Calculated properties

r2SCAN gives NaC₆H₃O₄N₂·2H₂O (P1̄) an average volume per atom of 10.1 A^3/atom. Experimentally, NaC6H3O4N2·2H2O (P-1) has a volume of 10.24 Å³/atom (295 K, diffraction).
HSE06 gives Co₂Na₄Rb₂O₅ (P4₂/mnm) a calculated band gap of 3.34 eV.
r2SCAN gives K2NiH5 (P4/mmm) a density ρ of 1.92 g/cm^3, an E_hull (compound itself excluded from the hull) of 6 meV/atom and a cohesion energy of 2.52 eV per atom.
r2SCAN+rVV10 gives the (100) surface of KCaCl3 (Pm-3m) (remark: perhaps lowered by a distortion) a surface energy of 0.30 J m-2.
G0W0 from r2SCAN predicts that perovskite HfCdO₃ has a calculated direct–fundamental quasiparticle gap difference (G₀W₀, electron–hole interaction neglected) of 0.00 eV.
r2SCAN gives HfWO4 (C2/m) a ΔE_f of -2.83 eV per atom.
r2SCAN+rVV10 predicts that Mg2ZnS3 (Cmc21) has a calculated band gap of 3.69 eV.
r2SCAN predicts that Mn₁₃Si₃ (P4mm) (remark: the magnetic order is undecided) has a site magnetic moment (max.) of 3.63 μ_B, a μ_0M_s of 0.00 T and a magnitude of the spin polarisation of the Fermi-level density of states of 0.00 %.
r2SCAN+rVV10 gives ordered CuGaTe₁.₅S₀.₅ (C2) an average volume per atom of 24.5 A^3/atom.
r2SCAN+rVV10 gives GaInTeS₂ (Cmc2₁) a magnetic moment per atom of 0.00 μ_B/atom.
PBEsol predicts that Nb3Mn3C (Fd-3m) has a bulk modulus B_0 of 251 GPa.
HSEsol gives Cu4MnSe4 (I-42m) (remark: the magnetic order is undecided) a magnetic moment per atom of 0.34 μ_B/atom.
r2SCAN+rVV10 predicts that the (010) surface of ScGeSe₃ (Cmc2₁) has a surface energy of 0.14 J m-2.
r2SCAN gives Sb₃O₄F (P2₁/c) a bulk modulus B_0 of 24 GPa.
r2SCAN gives Hf₅ScN₅ (C2/m) a density ρ of 12.12 g/cm^3, an E_hull (compound itself excluded from the hull) of 32 meV/atom, a cohesion energy of 7.25 eV per atom and an electronic DOS g(E_F) of 0.34 per eV per atom.
r2SCAN predicts that NiNdCaO₄ (I4mm) has a G of 88 GPa and an elastic modulus (E) of 225 GPa.